crystal  space group  case  method  volume [Å³ per atom]  experiment
pyrite-type plumbic oxide  Pa-3, #205  ε_[001] = +3%, uniaxial  MACE-MPA-0 (machine-learned potential)  13.7  unstrained PbO2 (P42/mnm): volume 13.87 Å³/atom (diffraction)
Au4Ca5Tl  P4/mmm, #123  -  PBEsol  23.8  -